DFT results

1. Ba2ClF3 (space group Pn-3m): GGA-PBEsol formation energy -3.43 eV/atom
2. cadmium telluride, +3.6% isotropic strain within the (001) plane: GGA-PBE calculated smallest direct gap 0.346 eV [observed: unstrained CdTe (cubic, F-43m): band gap 1.45 eV]
3. Hf2Ni2SnGe (space group P-4m2): PET-OMAD-S (machine-learned potential) volume 17.3 Å³/atom
4. copper dialuminide (space group Cmcm): PET-OMAD-S (machine-learned potential) shear modulus (Hill average) 33.39 GPa, Young's modulus (Hill average) 89.91 GPa, Poisson's ratio (Hill average) 0.346, longitudinal speed of sound in a polycrystal 5.557 km/s, transverse speed of sound in a polycrystal 2.695 km/s, elastic Debye temperature 372.8 K [observed: CuAl2 (I4/mcm): shear modulus 41.4 GPa (4.2 K, ultrasonic pulse-echo), Poisson's ratio 0.34 (4.2 K, ultrasonic pulse-echo), Debye temperature 402 K (single crystal, from elastic constants, pulse-echo-overlap elastic constants at 4.2 K); CuAl2 (theta phase, I4/mcm): Young's modulus 109.9 GPa (4.2 K, pulse-echo-overlap ultrasound)]
5. Au2AgSn (space group P-6m2): r²SCAN+rVV10+SOC formation energy 0.02 eV/atom
6. rock-salt calcium sulfide (space group Fm-3m), -1% uniaxial strain parallel to [001]: PBE+D4 (remark: doubtful) electron effective mass 0.42 m_e
7. wurtzite ZnO (space group P63mc), +0.5% biaxial strain in the (0001) plane: GGA-PBEsol strain normal to the (0001) plane -0.516 %
8. B1 lanthanum monosulfide: GGA-PBE bulk modulus 82 GPa [observed: bulk modulus 89 GPa (powder, synchrotron X-ray diffraction in a diamond anvil cell)]
9. GaBP2 (space group P3m1), +2% biaxial strain in the (0001) plane: MS2 calculated smallest direct gap 1.306 eV
10. Al4SbAs3 (space group I-42m): r²SCAN+D3(BJ) (remark: doubtful) electron effective mass 0.25 m_e
11. hexagonal diamond silicon, +1.6% uniaxial strain parallel to [11-20]: modified Tersoff (force field) energy relative to the unstrained cell 2.648 meV/atom, uniaxial stress, positive in tension 2.654 GPa
12. 3R-copper aluminum oxide: GGA-PBEsol lattice constant a 2.850 Å, lattice constant c 16.93 Å, density 5.124 g/cm³, mean distance to the nearest neighbour 1.868 Å, shortest distance from Cu to its first shell of neighbours 1.855 Å, longest distance from Cu to its first shell of neighbours 1.855 Å [observed: a = 2.861, c = 16.974 Å (powder X-ray diffraction), density 5.06 g/cm³ (delafossite)]